Computed values

With DFT (PBEsol), we obtain for SrAg4 [Fmmm] an a-axis length of 6.070 Å, a unit-cell edge length b of 6.090 Å, a lattice parameter c of 12.09 Å, a density ρ of 7.716 g cm⁻³, a mean nearest-neighbour (NN) spacing of 2.818 Å and an average distance d_avg from Sr to the 16 nearest atoms of 3.513 Å.
With DFT (r2SCAN), we obtain for Si_P (site 4 of 7) in In3Ga4P7 (indium gallium phosphide) [R3m] (4.76% Si doping) an a-axis length of 3.995 Å, a lattice parameter c of 68.80 Å, a doped-site bond distance d_avg, averaged over the 4 nearest neighbours of 2.409 Å and a change in average atomic volume of 0.328 %.
Calculations on Zn_Hf in HfS3 (hafnium sulfide) [P21/m] (1 of 12 replaced) with r2SCAN+D3(BJ) yield an a-axis length of 5.112 Å, a unit-cell edge length b of 3.599 Å, a lattice parameter c of 9.022 Å, a doped-site bond distance d_avg, averaged over the 8 nearest neighbours of 2.751 Å and a change in average atomic volume of 0.711 %.
Calculations on MoCuO4-III with hybrid DFT (HSE06) (remark: not the ground state) yield an a-axis length of 4.853 Å, a unit-cell edge length b of 4.860 Å, a lattice parameter c of 5.978 Å, a density ρ of 5.392 g cm⁻³, a mean nearest-neighbour (NN) spacing of 1.822 Å and a min. internuclear distance of 1.732 Å. Experimentally, it has a = 4.737, b = 4.872, c = 5.864 Å (crystal structure determination, on the paper's own axes).
With DFT (r2SCAN), we obtain for Rh_Nb in NbIr intermetallic [P4/mmm] (12.5% Rh doping) an a-axis length of 2.851 Å, a lattice parameter c of 3.852 Å, a doped-site bond distance d_avg, averaged over the 12 nearest neighbours of 2.765 Å and a change in average atomic volume of -1.143 %.
With r2SCAN+rVV10, we obtain for Zr substituting for Ti in 1T-TiS2 [P-3m1] (1 in 9) an a-axis length of 3.443 Å, a lattice parameter c of 5.759 Å, a doped-site bond distance d_avg, averaged over the 6 nearest neighbours of 2.529 Å and a change in average atomic volume of 2.227 %.
Calculations on ScVAu4 intermetallic [P4/mmm] with DFT (r2SCAN) yield an a-axis length of 3.482 Å and a lattice parameter c of 8.633 Å.
Calculations on Si_Ga (site 2 of 3) in InGa2As3 (indium gallium arsenide) [P-4m2] (1 of 8 replaced) with DFT (r2SCAN) yield an a-axis length of 4.128 Å, a lattice parameter c of 17.34 Å, a doped-site bond distance d_avg, averaged over the 4 nearest neighbours of 2.411 Å and a change in average atomic volume of 0.202 %.
With DFT (r2SCAN), we obtain for Al substituting for Ti in D019 Ti3In [P63/mmc] (1 in 18) an a-axis length of 5.915 Å, a lattice parameter c of 4.769 Å, a doped-site bond distance d_avg, averaged over the 12 nearest neighbours of 2.933 Å and a change in average atomic volume of -0.222 %.
Calculations on Mn2FePdNi8 [Amm2] with DFT (r2SCAN) yield an a-axis length of 3.553 Å, a unit-cell edge length b of 5.084 Å and a lattice parameter c of 15.28 Å.
With DFT (r2SCAN), we obtain for ordered Rb0.5K1.5AuP [Pm] an a-axis length of 6.146 Å, a unit-cell edge length b of 6.257 Å and a lattice parameter c of 6.259 Å.
With DFT (r2SCAN), we obtain for MgBeSn2As4 [I-4] an a-axis length of 5.810 Å, a lattice parameter c of 11.77 Å, a density ρ of 4.769 g cm⁻³, a mean nearest-neighbour (NN) spacing of 2.415 Å and an average distance d_avg from Sn to the 4 nearest atoms of 2.629 Å.
Calculations on Sc4MgC2S [P-6m2] with DFT (r2SCAN) yield an a-axis length of 3.390 Å, a lattice parameter c of 14.13 Å, a density ρ of 3.071 g cm⁻³, a mean nearest-neighbour (NN) spacing of 2.475 Å and a min. internuclear distance of 2.280 Å.
Calculations on Al_Mn in alpha-PbO2-type MnF2 (1 of 8 replaced) with DFT (r2SCAN) yield an a-axis length of 4.861 Å, a unit-cell edge length b of 5.784 Å, a lattice parameter c of 5.384 Å, a doped-site bond distance d_avg, averaged over the 6 nearest neighbours of 1.833 Å and a change in average atomic volume of -1.113 %.
Calculations on BaCu2O2 [I41/amd] with hybrid DFT (HSE06) yield an a-axis length of 5.753 Å, a density ρ of 5.908 g cm⁻³, a mean nearest-neighbour (NN) spacing of 1.998 Å and an average distance d_avg from Ba to the 6 nearest atoms of 2.795 Å. Measurements on it find a = 5.722, c = 10.064 Å (diffraction).
Calculations on orthorhombic AgCNS with DFT (r2SCAN) yield an a-axis length of 6.942 Å, a unit-cell edge length b of 11.25 Å, a lattice parameter c of 4.107 Å, a density ρ of 3.438 g cm⁻³, a mean nearest-neighbour (NN) spacing of 1.541 Å and a mean nearest-neighbour distance of S of 1.644 Å. Measurements on it find a = 7.043, b = 11.219, c = 4.083 Å (diffraction, on the paper's own axes). Measurements on AgCNS (C2/c) find a density of 3.746 g/cm³.
Calculations on Zn4HfSnO8 (zinc hafnium tin oxide) [P2/m] with DFT (r2SCAN) yield an a-axis length of 5.201 Å, a unit-cell edge length b of 3.253 Å and a lattice parameter c of 9.618 Å.
Calculations on Nb_Cu in CuBC4N4 [P-43m] (1 of 4 replaced) with hybrid DFT (HSE06) yield an a-axis length of 5.463 Å, a doped-site bond distance d_avg, averaged over the 4 nearest neighbours of 2.041 Å and a change in average atomic volume of 1.427 %.
With DFT (PBEsol), we obtain for Zn_Tl in TlTe (thallium telluride) [C2/c] (1 of 16 replaced) an a-axis length of 14.36 Å, a unit-cell edge length b of 12.75 Å, a lattice parameter c of 6.095 Å, a doped-site bond distance d_avg, averaged over the 10 nearest neighbours of 3.361 Å and a change in average atomic volume of 0.235 %.
With hybrid DFT (HSE06), we obtain for Sb_S (2-fold site) in NaBS2 [R-3c] (1 of 24 replaced) an a-axis length of 15.32 Å, a lattice parameter c of 7.609 Å, a doped-site bond distance d_avg, averaged over the 2 nearest neighbours of 2.199 Å and a change in average atomic volume of 2.792 %.
With DFT (r2SCAN), we obtain for ZrPd2Sn [Fm-3m] an a-axis length of 6.593 Å, a density ρ of 9.799 g cm⁻³, a mean nearest-neighbour (NN) spacing of 2.855 Å and an average distance d_avg from Pd to the 8 nearest atoms of 2.855 Å. In experiments on it, a = 6.561 Å (cubic MnCu2Al-type full Heusler, 300 K, powder XRD).
Calculations on InScO3 (indium scandium oxide) [R3m] with DFT (r2SCAN) yield an a-axis length of 3.437 Å and a lattice parameter c of 18.94 Å.
With r2SCAN+rVV10, we obtain for Ni_Sb in rhombohedral Sb2Te3 (1 of 14 replaced) an a-axis length of 4.240 Å, a lattice parameter c of 30.78 Å, a doped-site bond distance d_avg, averaged over the 6 nearest neighbours of 2.787 Å and a change in average atomic volume of -2.604 %.
Calculations on Ta_Sc in ScZnGaAl intermetallic [Pmmm] (1 of 8 replaced) with DFT (r2SCAN) yield an a-axis length of 4.002 Å, a unit-cell edge length b of 4.011 Å, a lattice parameter c of 4.068 Å, a doped-site bond distance d_avg, averaged over the 12 nearest neighbours of 2.822 Å and a change in average atomic volume of -1.448 %.